DFT results

With vdW-DF-cx, we obtain for a (001)-oriented surface of tetragonal rubidium tetrachlorochromate(II) (I4/mmm) (d_slab = 7.9 Å) a γ_surf of 0.18 J/m². Calculations on a (010)-oriented surface of monoclinic disodium cyanamide (C2/m) (d_slab = 9.9 Å) with LDA yield a computed band gap of 2.59 eV. Calculations on triclinic Mg4Si4SeO11 (P1) (middle pair) with AM05 (remark: doubtful: it includes the strain energy of another functional's geometry) yield a pair interaction energy E_int (negative values indicate attraction) of -3.353 eV. With LDA, we obtain for zinc at the indium position (site 5 of 5) in trigonal ordered In0.625Ga0.375Se (P3m1) (1/15 substitution) (remark: doubtful) a total spin moment ms of the cell of 0.091 Bohr magnetons and a highest spin magnetic moment among all atomic sites of 0.007 Bohr magnetons. With PBEsol, we obtain for monoclinic SnGe2SiTe4S4 (P2) an average distance from Te to its 2 nearest neighbors of 2.601 Å and an average distance from S to its 2 nearest neighbors of 2.283 Å. Calculations on a neutral vacancy on the tellurium sublattice (4-fold site) in monoclinic SrScCuTe3 (P21/m) (24-atom supercell, referenced to the pure elements) with r2SCAN yield a formation energy E_f of 2.88 eV. Calculations on a neutral Sb-on-Cu antisite in Zr5CuSb3 (P63/mcm) (36-atom cell) with r2SCAN+D3(BJ)+SOC yield an electronic DOS in a window of about ±0.4 eV centered on the Fermi energy of 0.499 states/eV per atom. Calculations on BaAg2SnTeS2Se (P1) with MACE-MPA-0 (machine-learned potential) yield an average volume per atom of 28.9 Å³/atom. With HSE06, we obtain for a (001)-oriented surface of epsilon-Cu3Sn (Pmmn) (d_slab = 9.6 Å) a computed band gap of 0.00 eV. When bulk Cu3Sn (Cmcm) is measured, the band gap is 0 eV (metallic, no gap). Calculations on orthorhombic Th2Tl2Au2SeS5 (Amm2) with PBEsol yield an enthalpy of formation of -1.08 eV per atom. Calculations on fluorine at the oxygen position in rhombohedral ferric oxide (R-3c) (4.17% F doping) with r2SCAN yield an a of 5.105 Å, a c-axis lattice parameter of 13.81 Å, a ⟨d⟩ from the doped site to its 4 NNs of 2.181 Å and a per-atom volume change ΔV/V0 of 20.14 %. With HSE06, we obtain for neutral antisite bismuth on the tellurium sublattice (site 4 of 5) in tetragonal La4BiTe7 (P-4m2) (24-atom supercell) (remark: doubtful) an electronic DOS in a window of about ±0.4 eV centered on the Fermi energy of 0.217 states/eV per atom. Calculations on arsenic at the germanium position (site 3 of 4) in rhombohedral Ge4C (R-3m) (1/24 substitution) with PBEsol yield an electronic DOS in a window of about ±0.4 eV centered on the Fermi energy of 0.161 states/eV per atom. Calculations on lead at the lithium position (next to 1 As, 3 Li and 2 Sb) in orthorhombic Cs2Li4AsSb (Pmm2) (1/16 substitution) with SOGGA (remark: doubtful) yield an energy of substitution of 1.39 eV. With r2SCAN, we obtain for a (100)-oriented surface of orthorhombic Zr2PtSi2 (Immm) (d_slab = 7.6 Å) a γ_surf of 2.31 J/m². Calculations on Re substituting for Fe (next to 8 Fe) in Fe3Al (Fm-3m) (1 in 24) with r2SCAN yield an energy of substitution of 0.91 eV.